First-principles data

formula  space group  system  functional  remark  result  observed
ordered In0.5Ga0.5AlS3  No. 146  -  GGA-PBEsol  -  volume 18 Å³ per atom  -
Bi3Te2Se  P3m1  -1.6% biaxial strain in the (0001) plane  PET-MAD-S 1.6+D3(BJ) (machine-learned potential)  -  volume 33 Å³ per atom  -
HfO2  P42/nmc  -  GW (G0W0 from LDA)  -  computed band gap 6.5 eV  HfO2 (monoclinic, P21/c): band gap = 5.7 eV
CsO  No. 71  under 1 GPa pressure  LDA  -  volume 23 Å³ per atom  CsO (Immm) at ambient pressure: volume = 26.11 Å³/atom (diffraction)
Sn4C3Ge  No. 156  under biaxial strain of -3.6% in the (11-20) plane, other dimensions fixed  LDA  -  density of states within about 0.2 eV of the Fermi level 0.135 states/eV per atom; energy relative to the unstrained cell 40.48 meV/atom; mean in-plane stress, positive in tension -11.04 GPa  -
PdPtCo2Si4  No. 6  -  LDA  -  energy of formation -0.7 eV per atom  -
Na2Se  No. 194  under 0.5 GPa pressure  GW (G0W0 from PBE)  -  computed band gap 2.4 eV  -
Sn2VS6  No. 164  -  PBE+D3(BJ)  -  volume 21 Å³ per atom  -
Hf4CN3  No. 221  under 7.5 GPa pressure  r²SCAN  -  bulk modulus 305 GPa  -
ZnHgCdTe3  No. 9  -  r²SCAN  doubtful: it includes the strain energy of another functional's geometry  energy relative to the Cm order with 71% unlike pairs -0.121 meV/atom  -
Hf3ZrS7Se  Cm  -2.4% uniaxial strain along [010]  PBE+D3(BJ)  -  mean electron mass 0.38 electron masses  -
ordered Mg0.5Zn0.5Se  No. 156  (0001) in-plane biaxial strain of -0.8%  GGA-PBEsol  -  volume 24 Å³ per atom  -
AlYO3  No. 140  under 16 GPa pressure  LDA  -  computed smallest direct gap 3.561 eV  -
NiCo2Ag  No. 139  at the lattice parameters of FeCo2Ni  GGA-PBE  -  net moment 0.9 μB per atom  -
ordered CuGa0.5Al0.5O2  No. 164  (0001) in-plane biaxial strain of +2.4%  SevenNet-l3i5 (machine-learned potential)  -  volume 11 Å³ per atom  -
ordered W0.25Mo0.75S1.5Se0.5  No. 8  (100) in-plane biaxial strain of +1.5%  r2SCAN+D3(BJ)  -  computed smallest direct gap 1.342 eV  -
B1 HfC  -  -  WC+SOC  -  density of states within about 0.2 eV of the Fermi level 0.140 states/eV per atom  -
ordered Hf0.25Zr0.75N  No. 187  -  GGA-PBEsol  -  volume 12 Å³ per atom  -
Bi2ScAlO6  P4/mmm  -  mBJ  -  computed smallest direct gap 1.905 eV  -
YScGaN3  P3m1  -1% biaxial strain in the (0001) plane  revPBE  -  computed smallest direct gap 1.827 eV  -
BiSb3Te6  No. 160  -  PBE+D3(BJ)  -  volume 32 Å³ per atom  -
HfPbLi2Se4  No. 25  under 3 GPa pressure  GW (G0W0 from PBE)  -  computed band gap 0.7 eV  -
Cr2WMoS8  P3m1  -  GGA-PBE  doubtful: it includes the strain energy of another functional's geometry  energy of formation -0.7 eV per atom  -
cubic TiS2  -  -  LDA  -  shear modulus (Hill average) 36.62 GPa; Young's modulus (Hill average) 91.86 GPa; elastic constant C11 98.64 GPa; elastic constant C12 44.09 GPa; elastic constant C44 44.61 GPa; Poisson's ratio (Hill average) 0.254  -
ordered W0.25Mo0.75SSe  No. 156  under biaxial strain of +2.4% in the (0001) plane, other dimensions fixed  PBE+D3(BJ)  -  mean distance to the nearest neighbour 2.474 Å; shortest distance from Mo to its first shell of neighbours 2.424 Å; longest distance from Mo to its first shell of neighbours 2.539 Å  -
CdZn5S5Se  P3m1  -  revPBE+D3(BJ)  -  mean electron mass 0.16 electron masses  -
PbSnBr2I2  Pm  -  r²SCAN  doubtful: it includes the strain energy of another functional's geometry  energy of formation -0.9 eV per atom  -
PtCs2Cl4  No. 123  -  GGA-PBEsol  -  lowest optical phonon at the zone centre (negative if imaginary) 52.92 cm⁻¹  -
ordered Ge0.5Si0.5O2  No. 65  uniaxial [100] strain of +0.8%  rigid-ion Morse (force field)  -  energy relative to the unstrained cell 0.597 meV/atom; uniaxial stress, positive in tension 2.654 GPa  -
YIn2BN4  I4/mmm  -  GGA-PBE  -  density 6.316 g/cm³; mean distance to the nearest neighbour 1.877 Å; lattice constant a 5.024 Å; lattice constant c 8.027 Å; mean distance from the B site to its 2 nearest neighbours 1.492 Å  -
Rh6NbGe6  No. 191  -  GGA-PBEsol  -  energy of formation -0.4 eV per atom  -
ordered Sn0.75Si0.25O2  No. 148  -  GGA-PBE  -  density 6.789 g/cm³; mean distance to the nearest neighbour 1.922 Å; lattice constant a 6.977 Å; lattice constant c 8.916 Å; mean distance from the Si site to its 6 nearest neighbours 1.849 Å  -